{"compound": "LaRu2GeSi", "space_group": "I4mm", "method": "SevenNet-0 (machine-learned potential)", "volume [Å³ per atom]": 18.6}
{"compound": "C6H6In2F2O4", "space_group": "P-1", "system": "at 1 GPa", "method": "AK13", "computed band gap [eV]": 3.82}
{"compound": "Ti2Al2WRu3", "space_group": "P4mm", "method": "HSE06 hybrid DFT", "computed band gap [eV]": 0.00}
{"compound": "KScS2", "space_group": "C2", "system": "on the lattice of KAlS2", "method": "DFT (PBEsol)", "hole mass (harmonic mean over directions) [m_e]": 1.894}
{"compound": "In2BiSb", "space_group": "P21/m", "system": "+1.5% biaxial strain in the (100) plane", "method": "HSE06 hybrid DFT", "density of states within about 0.2 eV of the Fermi level [states/eV per atom]": 0.219}
{"compound": "CdGaBiTe", "space_group": "R3m", "method": "HSE06 hybrid DFT", "density of states within about 0.2 eV of the Fermi level [states/eV per atom]": 0.018}
{"compound": "ErTl3", "space_group": "Pm-3m", "method": "MACE-MPA-0 (machine-learned potential)", "volume [Å³ per atom]": 27.0, "experiment": "volume = 25.32 Å³/atom (diffraction)"}
{"compound": "Tl2MgH4", "space_group": "I4/mmm", "method": "HSE06 hybrid DFT", "volume [Å³ per atom]": 16.1}
{"compound": "AuGaSeTe", "space_group": "R3m", "method": "optB88-vdW", "remark": "doubtful: it includes the strain energy of another functional's geometry", "formation energy [eV per atom]": -0.09}
{"compound": "TaTiRh2", "space_group": "P4/mmm", "method": "DFT-LDA", "volume [Å³ per atom]": 14.8}
{"compound": "Mg2CoCuN2", "space_group": "Pmmm", "method": "DFT (PBEsol)", "remark": "doubtful: two programs disagree under PBEsol", "formation energy [eV per atom]": -0.33}
{"compound": "zinc-blende CdS", "system": "+2% uniaxial strain along [110]", "method": "DFT-LDA", "volume [Å³ per atom]": 24.2, "experiment": "unstrained CdS (F-43m): volume = 24.81 Å³/atom (diffraction)"}
{"compound": "Ba2FeCu3Ga10", "space_group": "Cm", "method": "r²SCAN+rVV10+SOC", "density of states within about 0.4 eV of the Fermi level [states/eV per atom]": 0.362}
{"compound": "Cd5SnS5Se", "space_group": "Pm", "system": "on the lattice of Pb5SnS5Se", "method": "HSE06 hybrid DFT", "computed band gap [eV]": 1.42}
{"compound": "FrRb2VTe4", "space_group": "I-42m", "method": "LAK", "mean electron effective mass [electron masses]": 0.99}
{"compound": "CuS", "space_group": "C2/m", "method": "r2SCAN meta-GGA", "shortest distance from Cu to another atom [Å]": 2.243}